Ge1 Hf2 O8 Sn1 [Cmmm] / hybrid DFT (HSE06) / theoretical band-gap energy: 3.74 eV
Pb2SeBr2 [R-3m] / r2SCAN+rVV10 / electron effective mass: 0.29 m0
F6 Ra1 Sn1 [R3̄] / DFT (r2SCAN) / elastic constant C33: 107.8 GPa / elastic constant C44: 14.72 GPa / ν (Hill average): 0.249 / polycrystalline longitudinal elastic wave velocity vl: 3.446 km s⁻¹ / aggregate shear-wave velocity VS: 1.993 km s⁻¹ / θD from elastic constants: 264.8 K
PuNi3 [R-3m] / N12 / average DOS within approximately ±0.4 eV of the Fermi level: 2.095 states/eV per atom / spin polarisation near the Fermi level: 68.64 % / largest on-site spin moment: 4.948 Bohr magnetons
FeSn₂ (iron distannide) [Fddd], spin polarisation off / DFT (PBEsol) / theoretical band-gap energy: 0.00 eV
Cd3 Se4 Sn1 [I4/mmm], -1% equibiaxial strain in (001) / DFT (PBEsol) / average DOS within approximately ±0.2 eV of the Fermi level: 0.185 states/eV per atom / energy difference ΔE with respect to the unstrained lattice: 2.260 meV atom⁻¹ / ⟨σ∥⟩ (tension positive): -1.420 GPa
As1 Te1 U1 [P4/nmm], under biaxial strain of +4.5% in the (001) plane, other dimensions fixed / AM05+SOC / net spin moment: 0.60 Bohr magnetons per atom; vs measured: unstrained As1 Te1 U1 (I4/mmm): saturation moment per atom = 0.43 μB (magnetization)
SnCd4Se4Te [R3m] / DFT-LDA (remark: doubtful: it includes the strain energy of another functional's geometry) / formation enthalpy: -0.43 eV atom⁻¹
C1 Hf2 Se1 [P6₃/mmc], under biaxial strain of +2.4% in the (0001) plane, other dimensions fixed / hybrid DFT (HSE06) / theoretical band-gap energy: 0.00 eV
Cd1 Sn3 Te4 [R3̄m] / PET-OMAD-S (machine-learned potential) / formation enthalpy: -0.29 eV atom⁻¹
Co1 Mn4 Nb5 [P4/mmm] / DFT (r2SCAN) / net spin moment: 0.18 Bohr magnetons per atom
As3 Cd1 Cs1 Mg3 [Pmm2] / WC / theoretical lowest direct bandgap: 1.063 eV
Ba2 O2 Pb1 S2 [P2₁/m] / MACE-MPA-0 (machine-learned potential) (remark: without LO-TO splitting) / highest Γ-point phonon frequency: 494 1/cm
B8N2AsP3Sb2 [C2] / DFT (PBEsol) (remark: doubtful) / hole effective mass (harmonic mean over directions): 0.433 m0
CrAu2 [I4/mmm] / hybrid DFT (HSE06) / average DOS within approximately ±0.4 eV of the Fermi level: 0.268 states/eV per atom / largest on-site spin moment: 4.020 Bohr magnetons
Fe1 Pd4 V1 [Cmmm] / DFT (r2SCAN) (remark: doubtful) / average volume per atom: 14.3 A^3/atom